Simulation summary

HfTiO4 (P21), +2% uniaxial strain along [001]
functional: DFT-PBEsol
cell volume per atom: 10.6 Å^3/atom

lonsdaleite germanium, uniaxially strained by +0.5% along [11-20]
functional: revPBE
total energy per atom referenced to zero strain: 0.160 meV atom⁻¹
tension-positive uniaxial stress: 0.436 GPa

Zr$_{3}$O (P6$_{3}$22, No. 182)
functional: DFT-PBEsol
unit-cell parameter a: 5.587 Å
c-axis lattice parameter: 5.159 Å
crystallographic density D$_{x}$: 6.900 g/cm³
mean nearest-neighbour distance: 2.251 Å
minimum distance from Zr to its nearest neighbors: 2.251 Å
longest Zr–neighbour distance in the first coordination sphere: 2.251 Å
expt.: Zr3O (P6322): a = 5.617, c = 5.185 Å (powder, doped, neutron diffraction)

Ba2LaNbO6 (C2/m), +1.5% uniaxial strain along [001]
functional: vdW-DF-cx
cell volume per atom: 16.1 Å^3/atom
expt.: unstrained Ba2LaNbO6 (C2/m): volume 16.10 Å³/atom (diffraction)

AgAl (P-6m2, No. 187), uniaxially strained by +0.8% along [0001]
functional: DFT (LDA)
calculated band gap: 0.00 eV

γ-trisilicon tetranitride, -1.6% isotropic strain within the (001) plane
functional: HSE06@PBE
calculated direct gap E$_{g}$,dir: 4.680 eV
expt.: unstrained Si3N4 (Fd-3m): band gap 5.05 eV

Ba$_{3}$HfZr$_{2}$O$_{9}$ (Cmmm, No. 65)
functional: LAK
remark: doubtful: it includes the strain energy of another functional's geometry
ΔH$_{f}$: -3.69 eV per atom

ordered Ga$_{0.5}$Al$_{0.5}$P (P3m1, No. 156), P = 2 GPa
functional: DFT-PBEsol
unit-cell parameter a: 3.816 Å
c-axis lattice parameter: 6.284 Å
crystallographic density D$_{x}$: 3.325 g/cm³
mean nearest-neighbour distance: 2.341 Å
minimum distance from P to its nearest neighbors: 2.340 Å
longest P–neighbour distance in the first coordination sphere: 2.356 Å

SnP$_{3}$ (tin triphosphide) (R-3m, No. 166), uniaxially strained by +4.5% along [0001]
functional: DFT-r2SCAN
cell volume per atom: 21.8 Å^3/atom
expt.: unstrained SnP3 (R-3m): volume 20.65 Å³/atom (diffraction)

ScAlO$_{3}$ (scandium orthoaluminate) (I4/mcm, No. 140)
functional: DFT-PBEsol
calculated band gap: 2.78 eV

WO$_{3}$ (tungstia) (Pm-3m, No. 221)
functional: WC
E − E(P4/nmm): 20.51 meV atom⁻¹

ordered CuMnAs$_{0.5}$Sb$_{0.5}$ (P4mm, No. 99), uniaxially strained by +2.4% along [001]
functional: DFT-PBE
remark: not the ground state
calculated band gap: 0.00 eV

LaNbO4 (P-4m2), on the lattice of YNbO4
functional: DFT-r2SCAN
calculated direct gap E$_{g}$,dir: 1.827 eV
expt.: unstrained LaNbO4 (monoclinic fergusonite, C2/c): band gap 4.35 eV (powder, UV-vis diffuse reflectance)

ordered Al$_{0.5}$Ga$_{0.5}$P$_{0.75}$As$_{0.25}$ (Pm, No. 6), uniaxially strained by +1.6% along [100]
functional: DFT (LDA)
calculated band gap: 1.02 eV

In$_{2}$Al$_{4}$NAs$_{5}$ (P3m1, No. 156)
functional: DFT-PBEsol
ΔH$_{f}$: -0.30 eV per atom

PtCuSn$_{2}$ (P-3m1, No. 164)
functional: DFT-PBEsol
cell volume per atom: 19.2 Å^3/atom

Li$_{2}$InAs (P6$_{3}$/mmc, No. 194), P = 2 GPa
functional: DFT-PBE
DOS near E$_{F}$ (about ±0.2 eV): 0.392 states/eV per atom

titanium(IV) oxide-II (Pbcn, No. 60), -0.5% isotropic strain within the (001) plane
functional: DFT-PBEsol
cell volume per atom: 10.1 Å^3/atom
expt.: unstrained TiO2 (P42/mnm): volume 10.39 Å³/atom (300 K, diffraction)

HgZn$_{5}$Se$_{6}$ (Pm, No. 6), +2% isotropic strain within the (001) plane
functional: DFT-PBEsol
cell volume per atom: 24.0 Å^3/atom

ordered Zr$_{0.5}$Ti$_{0.5}$O$_{2}$ (F-43m, No. 216)
functional: DFT-PBE
ΔH$_{f}$: -3.11 eV per atom
expt.: ZrTiO4 (Pbcn): formation enthalpy -2024.1 kJ/mol (298 K)

CaHfO$_{2}$S (P4/mmm, No. 123), P = 9 GPa
functional: DFT-PBE
unit-cell parameter a: 4.011 Å
c-axis lattice parameter: 4.978 Å
crystallographic density D$_{x}$: 5.861 g/cm³
mean nearest-neighbour distance: 2.268 Å
minimum distance from O to its nearest neighbors: 2.005 Å
longest O–neighbour distance in the first coordination sphere: 2.005 Å

wurtzite cadmium monoxide (P6$_{3}$mc, No. 186)
functional: PET-OMAD-S (machine-learned potential)
isotropic shear modulus μ (Hill approximation): 13.03 GPa
Young's modulus E in the Hill approximation: 37.48 GPa
elastic stiffness coefficient c$_{11}$: 129.9 GPa
elastic stiffness coefficient c$_{12}$: 102.9 GPa
elastic stiffness coefficient c$_{13}$: 93.01 GPa
elastic stiffness coefficient c$_{33}$: 101.8 GPa

ScYAl2O6 (R32), at 6 GPa
functional: DFT-PBEsol
unit-cell parameter a: 5.151 Å
c-axis lattice parameter: 12.38 Å
crystallographic density D$_{x}$: 4.971 g/cm³
mean nearest-neighbour distance: 1.914 Å
minimum distance from Al to its nearest neighbors: 1.850 Å
longest Al–neighbour distance in the first coordination sphere: 1.886 Å

InGaSSe (R3m), -1.6% biaxial strain in the (0001) plane
functional: HSE06@PBE
calculated band gap: 1.76 eV